Simulation summary

- HfBeO$_{3}$ in R$\bar{3}$c: PBE0 enthalpy of formation -3.21 eV/atom
- NaMgF3 in Pnma: GGA-PBE enthalpy of formation -3.22 eV/atom; vs expt.: formation enthalpy -1716 kJ/mol (298 K)
- ThAc$_{2}$O$_{4}$Br$_{2}$ in I4/mmm: r2SCAN+rVV10 enthalpy of formation -3.61 eV/atom
- Pt$_{2}$V in Cmcm: GGA-PBEsol enthalpy of formation -0.57 eV/atom; vs expt.: Pt2V (Immm): formation enthalpy -111.6 kJ/mol (direct synthesis calorimetry at 1473 K)
- Al$_{2}$AgLiTe$_{4}$ in I$\bar{4}$2m: r2SCAN+rVV10 enthalpy of formation -0.59 eV/atom
- PdBr2 in C2/m: r2SCAN+rVV10 enthalpy of formation -0.37 eV/atom; vs expt.: PdBr2 (P21/c): formation enthalpy -104.2 kJ/mol (298 K)
- FeMgNaF$_{6}$ in R3: r2SCAN+U enthalpy of formation -3.12 eV/atom
- BaYFe$_4$O$_7$ in P1: r2SCAN+U enthalpy of formation -2.23 eV/atom